First-principles data

PBEsol predicts that Si(As) (site 4 of 4) in ordered Ga0.5Al0.5As (P1) (1/16 substitution) has a ΔE_sub of 1.73 eV.
PBEsol gives the (11-20) surface plane of ScHfSi (P6_3/mmc) (thickness t = 9.3 Å) an average nearest-neighbor distance of 2.801 angstrom, a film thickness (nucleus to nucleus) of 8.272 angstrom and a minimum atomic pair distance r_min of 2.751 angstrom.
PBE gives Hf2TaNbN4 (P3m1) a cell parameter a of 3.060 angstrom and a c-axis length of 11.03 angstrom.
PBEsol gives V(Al)^{0} (next to 3 As and 1 P) in ordered AlP0.5As0.5 (R3m) (biaxially strained by +1% in the (0001) plane ({111} in cubic notation), cell of 64 atoms) (remark: doubtful: the moment doesn't fit the electron count, so bands are partly filled on this k-mesh) a total magnetic moment per cell of 1.498 μ_B and a largest local magnetic moment (spin contribution) of 0.186 μ_B.
PBE predicts that a neutral N-on-P antisite in Al4N3P (Pm) (under +1.5% of biaxial strain in the (001) plane (on the ordered crystal's own axes), 32-atom cell) has a calculated widest DOS gap near the Fermi level EF of 1.241 eV and a calculated energy gap between occupied and unoccupied states of 1.241 eV.
PBE predicts that the (10-10) surface plane of Mn3Ir (P6_3/mmc) (thickness t = 8.9 Å) (remark: doubtful) has an electron work function of 4.85 eV.
PBE gives Ge substituting for Ga in In3GaBr3 (Pm-3m) (1 in 4) (remark: doubtful) a DOS within ~0.4 eV of EF of 0.293 states/eV per atom.
HSE06 predicts that In(Cd) in cadmium aluminate (CdAl2O4) (I4_1/amd) (1/4 substitution) has a calculated widest DOS gap near the Fermi level EF of 3.478 eV and a calculated energy gap between occupied and unoccupied states of 0.000 eV.
HSE06@PBE predicts that the (110) surface of CdZnTe2 (I-42d) (11.1 Å film) has an ionization potential (IP) of 5.64 eV.
PBEsol gives Co2NiCl5Br (Cm) a largest local magnetic moment (spin contribution) of 2.428 μ_B.
r2SCAN gives the (010) surface plane of AlBNAs (Cm) (thickness t = 6.6 Å) (remark: doubtful: the cells may differ in a second way, such as a distortion that only some of them made, so their differences needn't come from the stated change) an ionization potential (IP) of 5.17 eV.
PBE0@PBE predicts that N(i)^{0} in nitratine (sodium nitrate) (R-3c) (supercell of 30 atoms) has a calculated energy gap between occupied and unoccupied states of 3.223 eV, a total magnetic moment per cell of 1 μ_B and a largest local magnetic moment (spin contribution) of 0.211 μ_B.
PBE predicts that Y2TiNiO6 (P2_1/c) (remark: doubtful) has a harmonic average of the effective mass of holes over crystal directions of 1.228 m₀.
HSE06@PBE predicts that bismuth selenochloride (BiSeCl) (Pnma) has a calculated widest DOS gap near the Fermi level EF of 2.193 eV and a calculated energy gap between occupied and unoccupied states of 2.193 eV.
PBE predicts that the (010) surface plane of CoNiGeSi (Pmn2_1) (thickness t = 10.5 Å) has a DOS within ~0.2 eV of EF of 0.764 states/eV per atom.
PBEsol gives a (001) slab of AgCuSn (roughly 13 Å in thickness, outermost Sn sites occupied by Pd) a calculated Eg of 0.00 eV.
PET-OMat-S (machine-learned potential) predicts that ordered AlP0.4As0.6 (Imm2) has a Voigt–Reuss–Hill shear modulus of 42.01 GPa and a Young's modulus E in the Hill approximation of 105.6 GPa.
HSE06@PBE gives P(Ga)^{0} in gallium phosphide (GaP) (supercell of 32 atoms) a calculated widest DOS gap near the Fermi level EF of 0.990 eV and a calculated energy gap between occupied and unoccupied states of 0.461 eV. When GaP (F-43m) is measured, the band gap is 2.24 eV (p-type).
PBE+D3(BJ) gives TaNbSe2Te2 (P-6m2) a formation enthalpy of -0.57 eV atom⁻¹.
PBE predicts that Na3LiH4 (Pm-3m) has a conduction-band effective mass of 0.64 m₀.
PBEsol gives a neutral In-on-Ga antisite in In2GaAlN4 (P3m1) (32-atom cell) a calculated widest DOS gap near the Fermi level EF of 0.593 eV and a calculated energy gap between occupied and unoccupied states of 0.593 eV.
PBE gives Ni3Al4 (C2/m) a DOS within ~0.2 eV of EF of 0.515 states/eV per atom.
r²SCAN+D3(BJ) predicts that ordered PtTe1.75S0.25 (P3m1) has a mean atomic volume of 24.1 Å3/atom.
AM05 gives the (100) surface of BaZn2P2 (I4/mmm) (5.9 Å film) an ionization potential (IP) of 3.54 eV. As measured, BaZn2P2 (I4/mmm) has an ionisation energy of 4.9 eV (powder, photoelectron yield spectroscopy).